With DFT-PBEsol, we obtain for Rb₂CuCl₃ (rubidium copper chloride) in I4/mmm, tetragonal an E_f of -1.3 eV per atom.
As measured, NaO3I (orthorhombic, Pnma) has a density of 4.277 g/cm³. Calculations on NaO₃I in R3m, rhombohedral with DFT-r2SCAN yield a mass per unit volume of 3.736 g/cm^3 and a ⟨d⟩ from the Na site to its 12 NNs of 3.112 Å.
With optB88-vdW, we obtain for TiRu2Si in Fm-3m (+0.5% uniaxial strain along [110]) a D(E) averaged from about 0.2 eV below to about 0.2 eV above EF of 0.025 states/eV per atom, an elastic strain energy of 0.332 meV atom⁻¹ and a uniaxial stress (tension positive) of 1.527 GPa.
With PBEsol+D3, we obtain for InGaZnO4 in R3m (+1.5% biaxial strain in the (10-10) plane, other dimensions held) a hole effective mass mh* harmonically averaged over directions of 1.083 m0.
With DFT (LDA), we obtain for Cr in Fm-3m a D(E) averaged from about 0.2 eV below to about 0.2 eV above EF of 1.762 states/eV per atom, a Fermi-surface average of vF of 3.435 10⁵ m/s and a total energy with respect to the body-centered cubic phase of 411.5 meV atom⁻¹.
With PBEsol+SOC, we obtain for Mn4Ru8SbAs3 in Pm-3m a D(E) averaged from about 0.4 eV below to about 0.4 eV above EF of 0.611 states/eV per atom, a maximum local spin moment of 3.390 Bohr magnetons and a magnitude of the largest atomic orbital magnetic moment of 0.040 Bohr magnetons.
Experimentally, BiTaO4 (Pnna) has a volume of 13.72 Å³/atom (diffraction). Calculations on BiTaO₄ (bismuth tantalum oxide) in Cmc2₁, orthorhombic with DFT-r2SCAN yield a V/N of 14 Å^3/atom.
Calculations on Hf8NiCo3 in P4/mmm with DFT-r2SCAN yield a V/N of 18 Å^3/atom.
Calculations on Cu6Ga2BiSb in P-6m2 with DFT (LDA) (remark: doubtful) yield a D(E) averaged from about 0.2 eV below to about 0.2 eV above EF of 0.403 states/eV per atom.
When unstrained CuV2O6 (triclinic, P-1) is measured, the ordered moment is 0.72 μB (for Cu, 0 K, powder neutron diffraction with NMR extrapolation). Calculations on CuV₂O₆ (copper vanadium oxide) in P1̄, triclinic (-1% axial strain in the [001] direction) with DFT-PBEsol yield a maximum local spin moment of 0.561 Bohr magnetons, an elastic strain energy of 0.270 meV atom⁻¹ and a uniaxial stress (tension positive) of -0.627 GPa.
Calculations on Co3Fe5 in Pmm2 with DFT-r2SCAN yield a V/N of 12 Å^3/atom.
With DFT-r2SCAN, we obtain for W₆PtRh intermetallic in P4/mmm, tetragonal (+1% axial strain in the [001] direction) an a of 3.946 Å, a unit cell dimension c of 8.001 Å, a mass per unit volume of 18.68 g/cm^3, an average distance from each atom to its closest neighbor of 2.790 Å, a shortest bond length from W to its first coordination sphere of 2.790 Å and a distance from tungsten to the furthest atom in its first coordination sphere of 2.818 Å.
Calculations on Mn₂AgSbTe₄ in I4̄2m, tetragonal with DFT (LDA) (remark: not the ground state) yield a maximum local spin moment of 4.524 Bohr magnetons.
With DFT-PBEsol, we obtain for Co₃Ni₅Si₄ (cobalt nickel silicide) in P3m1, trigonal (with the lattice vectors of Co₃Ni₅Ge₄) a D(E) averaged from about 0.4 eV below to about 0.4 eV above EF of 0.746 states/eV per atom, a spin polarisation in the vicinity of the Fermi level of -4.91 % and a maximum local spin moment of 0.266 Bohr magnetons.
As measured, Mg2SiO4 (Imma) has a refractive index of 1.702 (beta, mean index of birefringent phase). Calculations on β-Mg₂SiO₄ with DFT-r2SCAN yield a strong-absorption edge at α = 10 × 10⁴ cm⁻¹ of 7.202 eV, an optical reflectivity at a wavelength of 589 nm of 6.392 %, a refractive index at a wavelength of 589 nm of 1.677, a k at 589 nm of 0.000, a refractive index at a wavelength of 193 nm of 1.893 and a k at 193 nm of 0.079.
With r2SCAN+rVV10, we obtain for B₃N₂As in R32, rhombohedral a Voigt–Reuss–Hill shear modulus of 37.73 GPa, a VRH Young's modulus of 92.85 GPa, a stiffness matrix element C11 of 339.0 GPa, a stiffness matrix element C12 of 45.02 GPa and a stiffness matrix element C13 of 6.97 GPa.